DFT results

- WMo3Te8 (space group Imm2), +2% biaxial strain in the (010) plane: rev-vdW-DF2 lattice constant a 3.606 Å, lattice constant b 27.84 Å, lattice constant c 6.245 Å, density 7.906 g/cm³, mean distance to the nearest neighbour 2.746 Å, shortest distance from Mo to its first shell of neighbours 2.745 Å
- RuFe3Si4 (space group R3), +0.5% biaxial strain in the (0001) plane: PBEsol lattice constant a 6.369 Å, lattice constant c 7.762 Å, density 6.960 g/cm³, mean distance to the nearest neighbour 2.286 Å, shortest distance from Si to its first shell of neighbours 2.278 Å, longest distance from Si to its first shell of neighbours 2.874 Å
- NaCuSe (space group P4/nmm): PBEsol lattice constant a 4.027 Å, lattice constant c 6.813 Å, density 4.976 g/cm³, mean distance to the nearest neighbour 2.661 Å, shortest distance from Cu to its first shell of neighbours 2.512 Å, longest distance from Cu to its first shell of neighbours 2.512 Å [experimental value: a = 4.1, c = 6.82 Å (diffraction)]
- rhombohedral NiRuSi4 (space group R-3m, #166), at 7.5 GPa: PBEsol lattice constant a 3.802 Å, lattice constant c 19.19 Å, density 5.643 g/cm³, mean distance to the nearest neighbour 2.317 Å, shortest distance from Si to its first shell of neighbours 2.290 Å, longest distance from Si to its first shell of neighbours 2.849 Å
- β-bismuth monoiodide (space group C2/m, #12), +1.5% uniaxial strain along [100]: r2SCAN+D3(BJ) lattice constant a 15.06 Å, lattice constant b 4.358 Å, lattice constant c 10.61 Å, density 6.780 g/cm³, mean distance to the nearest neighbour 3.082 Å, shortest distance from I to its first shell of neighbours 3.111 Å [experimental value: BiI (C2/m): a = 14.386, b = 4.43, c = 10.493 Å (on the paper's own axes)]
- Pb2SbNbO6 (space group Amm2), +1% biaxial strain in the (010) plane: PBE lattice constant a 8.079 Å, lattice constant b 6.202 Å, lattice constant c 7.829 Å, density 6.138 g/cm³, mean distance to the nearest neighbour 2.003 Å, shortest distance from O to its first shell of neighbours 1.827 Å
- monoclinic Pb7S5Te2 (space group C2/m, #12): PBEsol lattice constant a 14.21 Å, lattice constant b 4.288 Å, lattice constant c 12.83 Å, density 7.969 g/cm³, mean distance to the nearest neighbour 2.966 Å, β of the conventional cell 95.93 °
- orthorhombic LaNaO6Zr2 (space group Pmm2, #25), at 6 GPa: PBE lattice constant a 4.061 Å, lattice constant b 8.245 Å, lattice constant c 4.110 Å, density 5.314 g/cm³, mean distance to the nearest neighbour 2.129 Å, shortest distance from La to its first shell of neighbours 2.501 Å
- FeB-type titanium monosilicide (space group Pnma, #62): PBE lattice constant a 6.536 Å, lattice constant b 3.646 Å, lattice constant c 5.007 Å, density 4.228 g/cm³, mean distance to the nearest neighbour 2.487 Å, shortest distance from Si to its first shell of neighbours 2.406 Å [experimental value: a = 6.55, b = 3.64, c = 4.99 Å (published cell of synthetic TiSi, on the paper's own axes), density = 4.32 g/cm³ (X-ray)]
- cubic Co (cobalt) (space group Fm-3m, #225): PBE lattice constant a 3.518 Å, density 8.990 g/cm³, mean distance to the nearest neighbour 2.488 Å [experimental value: a = 3.544 Å (αCo (fcc)), density = 8.7 g/cm³ (α, fcc, high-temperature phase)]
- AgCrSe2 (space group R3m), +3% biaxial strain in the (11-20) plane: PBE lattice constant a 3.813 Å, lattice constant c 21.71 Å, density 5.963 g/cm³, mean distance to the nearest neighbour 2.565 Å, shortest distance from Cr to its first shell of neighbours 2.537 Å, longest distance from Cr to its first shell of neighbours 2.625 Å [experimental value: unstrained AgCrSe2 (hexagonal delafossite-type, polar R3m): a = 3.68, c = 21.225 Å]
- monoclinic RhRu2 (space group C2/c, #15), +1.2% uniaxial strain along [001]: r²SCAN lattice constant a 8.132 Å, lattice constant b 4.680 Å, lattice constant c 5.137 Å, density 12.36 g/cm³, mean distance to the nearest neighbour 2.641 Å, shortest distance from Ru to its first shell of neighbours 2.641 Å
- rhombohedral AlB5N6 (space group R3, #146), at 6 GPa: PBEsol lattice constant a 4.566 Å, lattice constant c 12.89 Å, density 3.532 g/cm³, mean distance to the nearest neighbour 1.582 Å, shortest distance from B to its first shell of neighbours 1.532 Å, longest distance from B to its first shell of neighbours 1.664 Å
- rhombohedral GeRu4Si3 (space group R3, #146), +1.5% biaxial strain in the (0001) plane: PBEsol lattice constant a 6.759 Å, lattice constant c 8.183 Å, density 8.636 g/cm³, mean distance to the nearest neighbour 2.407 Å, shortest distance from Si to its first shell of neighbours 2.406 Å, longest distance from Si to its first shell of neighbours 2.986 Å
- rhombohedral FeNi3 (space group R-3m, #166): PBE lattice constant a 2.501 Å, lattice constant c 24.59 Å, density 8.671 g/cm³, mean distance to the nearest neighbour 2.501 Å
- tetragonal GeNi2Pt2Si3 (space group P4mm, #99), -1% biaxial strain in the (001) plane: PBE lattice constant a 3.325 Å, lattice constant c 9.899 Å, density 10.08 g/cm³, mean distance to the nearest neighbour 2.359 Å, shortest distance from Pt to its first shell of neighbours 2.417 Å, longest distance from Pt to its first shell of neighbours 2.973 Å
- orthorhombic MoNbSi6W (space group Fmm2, #42), -1.2% biaxial strain in the (001) plane: r²SCAN lattice constant a 4.514 Å, lattice constant b 7.831 Å, lattice constant c 13.75 Å, density 7.395 g/cm³, mean distance to the nearest neighbour 2.603 Å, shortest distance from Nb to its first shell of neighbours 2.605 Å
- rhombohedral AsIn4PSb2 (space group R3m, #160): PBEsol lattice constant a 4.424 Å, lattice constant c 43.39 Å, density 5.479 g/cm³, mean distance to the nearest neighbour 2.671 Å
- triclinic AlAs2Li3Mo2O14 (space group P-1, #2): PBE lattice constant a 5.258 Å, lattice constant b 5.483 Å, lattice constant c 9.589 Å, density 3.992 g/cm³, mean distance to the nearest neighbour 1.800 Å [experimental value: a = 5.213, b = 5.426, c = 9.474 Å (single crystal, 298 K, single-crystal X-ray diffraction, on the paper's own axes)]
- tetragonal Pb3S2Te (space group I4/mmm, #139): LDA lattice constant a 4.290 Å, lattice constant c 18.04 Å, density 8.136 g/cm³, mean distance to the nearest neighbour 2.921 Å
- trigonal MoSeTe3W (space group P3m1, #156), -3% biaxial strain in the (0001) plane: rev-vdW-DF2 lattice constant a 3.373 Å, lattice constant c 14.02 Å, density 8.915 g/cm³, mean distance to the nearest neighbour 2.658 Å, shortest distance from Se to its first shell of neighbours 2.545 Å, longest distance from Se to its first shell of neighbours 2.545 Å
- In4As3Sb (space group Cm), +1% biaxial strain in the (001) plane: PBEsol lattice constant a 16.41 Å, lattice constant b 4.421 Å, lattice constant c 7.538 Å, density 5.558 g/cm³, mean distance to the nearest neighbour 2.669 Å, shortest distance from As to its first shell of neighbours 2.641 Å
- tetragonal O7Sr3Zr2 (space group I4/mmm, #139): PBE lattice constant a 4.167 Å, lattice constant c 21.06 Å, density 5.062 g/cm³, mean distance to the nearest neighbour 2.212 Å
- monoclinic O10Ta3V (space group Pm, #6), -1.5% biaxial strain in the (001) plane: r²SCAN lattice constant a 3.835 Å, lattice constant b 3.733 Å, lattice constant c 12.88 Å, density 6.786 g/cm³, mean distance to the nearest neighbour 1.857 Å, shortest distance from O to its first shell of neighbours 1.608 Å